Simulation summary

Formula  Symmetry  System  Theory  Result  measured
tetragonal TiTa2O4N2  #136  -  r2SCAN  bulk modulus B 254 GPa  -
trigonal ZrNb3In2C2  #156  (01-11)-oriented surface  r2SCAN  surface energy per unit area 1.94 J m-2  -
rhombohedral LuBiO3  #148  (0001)-oriented surface  r2SCAN  surface energy per unit area 0.20 J m-2  -
Bi4Te  P-3m1  -  HSE06, intrinsic part, bands filled at 300 K  σ_SH (HSE06) 810 ħ/e S/cm; σ_SH (HSE06, spin ∥ spin current) 192 ħ/e S/cm  -
CuMgS2  R3m  -  r2SCAN  volume per atom 19.9 Å³/atom  -
Ba3BN3  Cmcm  temperature: 900, bands: hse06, doping: 19  r2SCAN's bands fitted to HSE06's (with spin-orbit coupling)  HSE06+SOC band gap of the bands used (negative for band overlap) 1.79 eV  -
monoclinic HgWMoSe4  #11  -  r2SCAN+rVV10  net magnetization 0.00 μB/atom  -
hexagonal ScTi2N3  #194  -  r2SCAN  crystal density 4.99 g cm⁻³; cohesion energy 6.57 eV/atom; total DOS at the Fermi energy 0.252 per eV per atom  -
spinel magnesium thioaluminate  -  -  GW (G0W0@r2SCAN)  calculated band gap E_g 4.25 eV  MgAl2S4 (Pnma): band gap 4.14 eV (single crystal, 300 K, optical energy gap)
orthorhombic TlCuHfS3  #63  temperature: 900, bands: hse06, carriers: electrons, doping: 19  phonons at Γ and the response to a field (r2SCAN)  total (electronic + ionic) dielectric constant passed to AMSET 34.9; effective polar-optical-phonon (POP) energy 23 meV  -
monoclinic Na2InAlSn4  #5  -  r2SCAN  net magnetization 0.00 μB/atom  -
monoclinic Cs2BiSb  #4  temperature: 300  Boltzmann equation in r2SCAN+rVV10  direction-averaged lattice thermal conductivity κ_L at room temperature from dispersion-corrected r2SCAN 0.25 W m-1 K-1; κ_lat along the lowest-conductivity axis (T = 300 K, BTE, r²SCAN) 0.18 W m-1 K-1; lattice thermal conductivity anisotropy ratio κ_max/κ_min at room temperature (BTE, r2SCAN) 1.94; r2SCAN BTE mode-averaged phonon linewidth normalized by frequency at room temperature 4.30 %; wave-like tunneling fraction of the lattice thermal conductivity at room temperature from the Boltzmann transport equation with r2SCAN 31.00 %  -